Computed values

Compound & Symmetry & System & Functional & Remark & Result & measured \\
\hline
matlockite-type BaFCl & P4/nmm & - & GLLB-SC & - & hole eff. mass (directional harmonic avg.) 1.937 m_e & - \\
BaVBi$_{2}$ & I4/mmm & - & DFT (PBE) & - & density of electronic states g(E) within roughly 0.2 eV on either side of the Fermi level 0.830 states/eV per atom; max. atomic spin moment m$_{s}$ 2.057 μ_B & - \\
PdNi$_{3}$ & P4/mmm & - & PW91 & - & magnetization M 0.52 μB/atom & Ni0.75Pd0.25 (alloy, Fm-3m): saturation moment per atom 0.59 μB \\
CoNiSi$_{4}$ & I4$_{1}$/amd & under uniaxial strain of +0.8% in the [110] direction & MACE-MPA-0 (machine-learned potential) & - & volume 13.2 Å3/atom & - \\
Ti$_{4}$Ru$_{5}$Ni & P4/mmm & -1% isotropic strain within the (110) plane & PET-OMat-S (machine-learned potential) & - & E$_{strain}$ 3.288 meV/atom; average of the two in-plane principal stresses (tension taken as positive) -3.809 GPa & - \\
AlVAs$_{2}$I$_{2}$ & Amm2 & +3% strain along the [100] axis, no transverse cell relaxation & DFT-LDA & - & magnetization M 0.00 μB/atom & - \\
Ti2GaC MAX phase & P63/mmc & +1.8% shear strain between [0001] and [11-20] & DFT (PBEsol) & - & mean nearest-neighbor separation 2.262 Å; shortest center-to-vertex distance in the Ti coordination polyhedron 2.089 Å; d$_{max}$ from Ti to its first coordination shell 2.100 Å & - \\
In$_{6}$GaAlN$_{8}$ & P3m1 & -4.5% strain along the [0001] axis, no transverse cell relaxation & DFT (PBEsol) & - & conduction-band effective mass 0.07 m_e & - \\
ordered GeS$_{0.5}$Se$_{0.5}$ & - & two-dimensional (2D) nanosheet, -2.4% in-plane biaxial strain & revTPSS & - & E$_{vac}$ − E$_{VBM}$ 4.40 eV & - \\
ordered Hf$_{0.25}$Zr$_{0.75}$Si & Pm & - & DFT (PBE) & - & formation energy -0.92 eV per atom & - \\
Ge9Sn & Imm2 & - & GFN1-xTB (tight binding) & - & volume 25.0 Å3/atom & - \\
IrAl$_{3}$ & R$\bar{3}$m & - & DFT (PBEsol) & doubtful & avg. Fermi velocity v$_{F}$ 6.338 10⁵ m/s & - \\
TaIrSi$_{2}$ & Pmn2$_{1}$ & +3% biaxial strain in (001), no Poisson relaxation & DFT (PBE) & - & mean nearest-neighbor separation 2.555 Å; shortest center-to-vertex distance in the Si coordination polyhedron 2.510 Å; d$_{max}$ from Si to its first coordination shell 2.814 Å & - \\
GaAl3N4 & Pm & Pm order with 42% unlike pairs & DFT (PBEsol) & - & volume 10.7 Å3/atom & - \\
V2Mo2O11 & R-3m & - & HSEsol & - & theoretical smallest valence-to-conduction band gap at the same k-point 1.689 eV & - \\
FeTaS$_{4}$ & Cmmm & +0.5% isotropic strain within the (001) plane & DFT (PBE) & - & d$_{max}$ from S to its first coordination shell 2.492 Å; relative change in the (001) interplanar spacing -0.259 % & - \\
La$_{2}$Y$_{2}$Lu$_{2}$O$_{9}$ & P3m1 & under uniaxial strain of -2.4% in the [0001] direction & HSEsol & - & theoretical band-gap energy 5.08 eV & - \\
GaAlP$_{2}$N$_{4}$ & Pmm2 & constrained to the GaAlB$_{2}$N$_{4}$ lattice & PBE+D3(BJ) & - & mean nearest-neighbor separation 1.645 Å; average P-site bond length (3 nearest neighbors) 1.703 Å & - \\
MgI$_{2}$ & - & two-dimensional (2D) nanosheet, uniaxial strain of +1.6% in the sheet plane, transverse to the shortest primitive vector & vdW-DF-cx & - & theoretical smallest valence-to-conduction band gap at the same k-point 4.215 eV & - \\
TiTa$_{7}$ & P2/m & - & EAM (force field) & - & lowest optical phonon frequency at Γ (imaginary shown as negative) 51.53 cm⁻¹ & - \\
Sc$_{2}$AsPO$_{8}$ & I$\bar{4}$m2 & - & r2SCAN meta-GGA & doubtful: it includes the strain energy of another functional's geometry & formation energy -2.84 eV per atom & - \\
BaMnSb$_{2}$ & I4/mmm & pressure: 4 GPa & PBE+U & - & max. atomic spin moment m$_{s}$ 4.317 μ_B & BaMnSb2 (I4/mmm): ordered moment 3.95 μB (for Mn, at 4 K, by neutron diffraction, on a single crystal) \\
Ge$_{2}$Sn$_{2}$S$_{3}$Se & Pm & - & DFT (PBEsol) & - & length of lattice vector a 6.807 Å; lattice parameter b 3.937 Å; cell length c 7.046 Å; density 5.196 g/cm3; mean nearest-neighbor separation 2.622 Å; β (conventional cell) 109.3 ° & - \\
HfCrN$_{2}$ & P$\bar{6}$m2 & constrained to the HfTiN$_{2}$ lattice & DFT (PBEsol) & - & density of electronic states g(E) within roughly 0.2 eV on either side of the Fermi level 0.513 states/eV per atom; spin polarisation in the vicinity of the Fermi level 32.73 %; max. atomic spin moment m$_{s}$ 1.663 μ_B & - \\